Simulation summary

| Compound | Space group | Case | Theory | Remark | Result | lab value |
|---|---|---|---|---|---|---|
| Ti2InS | No. 160 | Se dopant on a S site, 1 in every 7 substituted | r2SCAN meta-GGA | - | electronic DOS in a window of about ±0.4 eV centered on the Fermi energy 0.734 states/eV per atom | - |
| TaMo2Si4 | No. 38 | - | DFT-LDA | doubtful: it includes the strain energy of another functional's geometry | energy relative to the composition-weighted average of Mo3Si4 and Ta3Si4 in their I4/mmm forms -5.312 meV atom⁻¹ | - |
| Ni8Cu | No. 139 | - | r2SCAN meta-GGA | - | V/N 10.6 Å³/atom | - |
| Y3Ru2Au | P4/mmm | (110) surface, 4.8 Å film | SevenNet-l3i5 (machine-learned potential) | - | E_surf 0.86 J m-2 | - |
| TiTaMo2Co12 | No. 187 | neutral Ta on the Mo site, supercell of 48 atoms | OFR2 | - | electronic DOS in a window of about ±0.4 eV centered on the Fermi energy 0.954 states/eV per atom | - |
| Ge5Si9C2 | Pmm2 | As substituting for Ge (next to 1 C), 1 in 20 | vdW-DF-cx | - | electronic DOS in a window of about ±0.4 eV centered on the Fermi energy 0.102 states/eV per atom | - |
| In5Ga3PAs7 | Pmm2 | Zn substituting for Ga (next to 3 As and 1 P), 1 in 6 | r2SCAN meta-GGA | - | cell parameter a 4.163 Å; cell length b 8.337 Å; length of lattice vector c 11.92 Å; mean dopant–neighbour distance over the 4 closest atoms 2.461 Å; ΔV/V (per-atom volumes) -0.248 % | - |
| zircon-type holmium orthovanadate | - | (110) surface plane, 7.5 Å slab | r2SCAN meta-GGA | - | maximum spin magnetic moment on a single atom 3.950 Bohr magnetons | - |
| RaCa2Sb2 | P-3m1 | - | DFT (PBEsol) | - | Debye characteristic temperature from elastic data 188.0 K | - |
| CoPt5 | P4/mmm | (110) surface, 7.7 Å film | DFT-LDA | - | electronic DOS in a window of about ±0.2 eV centered on the Fermi energy 1.436 states/eV per atom; spin polarization P close to the Fermi level -10.31 %; maximum spin magnetic moment on a single atom 1.957 Bohr magnetons | - |
| ZrRu2Si2 | I4/mmm | neutral Ru vacancy, 25-atom cell | r2SCAN+D3(BJ)-ATM | - | electronic DOS in a window of about ±0.4 eV centered on the Fermi energy 0.419 states/eV per atom | - |
| Zr2ScRhCu2Al3 | Amm2 | - | r2SCAN meta-GGA | - | mean bond length at the Sc site for 15-fold coordination 3.079 Å | - |
| Pd3AgCu2 | No. 123 | neutral Cu vacancy defect, supercell of 24 atoms | rev-vdW-DF2 | doubtful | electronic DOS in a window of about ±0.4 eV centered on the Fermi energy 1.211 states/eV per atom | - |
| chalcopyrite cadmium germanium phosphide | - | Ta dopant on a Ge site, 1 in every 8 substituted | BEEF-vdW | doubtful | theoretical largest energy gap near the Fermi level 0.701 eV | undoped CdGeP2 (chalcopyrite, I-42d): band gap 1.72 eV (298 K, direct) |
| ordered SnGe1.5Si0.5N4 | No. 44 | Bi dopant on a Ge site (4-fold site), 1 in every 6 substituted | LAK | - | theoretical HOMO-LUMO gap 0.000 eV | - |
| La7In | No. 225 | neutral In vacancy defect, supercell of 32 atoms | DFT (PBEsol) | - | electronic DOS in a window of about ±0.4 eV centered on the Fermi energy 1.328 states/eV per atom | - |
| BaAu2 | No. 141 | - | PET-OMat-S (machine-learned potential) | - | V/N 30.0 Å³/atom | BaAu2 (P6/mmm): volume 27.44 Å³/atom (diffraction) |
| ordered Zr0.5Ti0.5SeTe | No. 10 | atomically thin sheet, thickness of 2 layers | r2SCAN+D3(BJ) | - | average nearest-neighbour interatomic distance 2.663 Å; thickness between the outermost atoms 10.09 Å; average layer-to-layer distance 6.512 Å | - |
| GeCr2VSe6 | R3 | neutral V vacancy, 40-atom cell | OFR2 | - | electronic DOS in a window of about ±0.4 eV centered on the Fermi energy 0.325 states/eV per atom; spin polarization P close to the Fermi level 49.69 %; net μ_spin per cell 29.01 Bohr magnetons; maximum spin magnetic moment on a single atom 3.059 Bohr magnetons | - |
| Ti4CrCN4 | C2/m | neutral N vacancy (next to 2 Cr and 4 Ti), 30-atom cell, from the pure elements | BEEF-vdW | not the ground state; doubtful: it includes the strain energy of another functional's geometry | formation energy 1.81 eV | - |
| NiTi | P21/m | - | DFT (PBEsol) | doubtful: it relaxed to a cell whose proportions differ from the given one's by over 8% | V/N 13.3 Å³/atom | volume 13.70 Å³/atom (diffraction) |
| W2Co3Pt4 | No. 12 | (100) surface plane, 12.1 Å slab | HSE06 hybrid DFT | - | electronic DOS in a window of about ±0.2 eV centered on the Fermi energy 0.275 states/eV per atom; spin polarization P close to the Fermi level -32.40 %; maximum spin magnetic moment on a single atom 2.399 Bohr magnetons | - |
| AgCuIn2Se4 | No. 121 | (100) surface plane, 8.9 Å slab | HSEsol | - | theoretical E_gap 1.00 eV | AgCuIn2Se4 (alloy, I-42d): band gap 1.09 eV (film, 300 K, optical transmission) |
| ordered PtS0.75Se0.75Te0.5 | No. 8 | - | r2SCAN+D3(BJ) | - | formation enthalpy -0.42 eV/atom | - |